Ba4Ag3Ge20 (Pm-3n): theory against experiment

### Lattice constant a
| source | value | notes |
|---|---|---|
| PBE0 | 10.89 Å | calculated |
| r²SCAN+D3 | 10.82 Å | calculated |
| PBE+D3 | 10.86 Å | calculated |
| DFT-PBE | 11 Å | calculated |
| RPBE | 11.13 Å | calculated |
| SCAN | 10.83 Å | calculated |
| DFT-PBEsol | 10.8 Å | calculated |
| optB88-vdW | 10.97 Å | calculated |
| DFT-r2SCAN | 10.88 Å | calculated |
| DFT (LDA) | 10.69 Å | calculated |
| optB86b-vdW | 10.88 Å | calculated |
| DFT-HSE06 | 10.9 Å | calculated |
| MS2 | 10.78 Å | calculated |
| revTPSS | 10.82 Å | calculated |
| measured | 10.847 Å | clathrate type I, 298 K |

### Debye temperature
| source | value | notes |
|---|---|---|
| vdW-DF2 | 170 K | calculated |
| rev-vdW-DF2 | 222 K | calculated |
| DFT (LDA) | 238 K | calculated |
| r²SCAN+D3 | 248 K | calculated |
| DFT-r2SCAN | 244 K | calculated |
| DFT-PBEsol | 229 K | calculated |
| r²SCAN+rVV10 | 248 K | calculated |
| PBE+D3 | 225 K | calculated |
| revPBE+D3 | 226 K | calculated |
| RPBE | 207 K | calculated |
| DFT-PBE | 215 K | calculated |
| revPBE | 209 K | calculated |
| BLYP | 186 K | calculated |
| measured | 240 K | type-I clathrate, diffraction, single-crystal XRD ADPs |
| measured | 323 K | type-I clathrate, calorimetric, heat capacity |

### Volume
| source | value | notes |
|---|---|---|
| DFT (LDA) | 22.62 Å³/atom | calculated |
| DFT-HSE06 | 23.97 Å³/atom | calculated |
| PBE0 | 23.89 Å³/atom | calculated |
| revPBE | 25.28 Å³/atom | calculated |
| r²SCAN+rVV10 | 23.5 Å³/atom | calculated |
| MS2 | 23.21 Å³/atom | calculated |
| DFT-PBEsol | 23.36 Å³/atom | calculated |
| HSE06+D3 | 22.79 Å³/atom | calculated |
| vdW-DF2 | 27.64 Å³/atom | calculated |
| PBE+D3 | 23.72 Å³/atom | calculated |
| BEEF-vdW | 25.39 Å³/atom | calculated |
| DFT-PBE | 24.65 Å³/atom | calculated |
| DFT-r2SCAN | 23.85 Å³/atom | calculated |
| optB86b-vdW | 23.87 Å³/atom | calculated |
| measured | 23.59 Å³/atom | diffraction |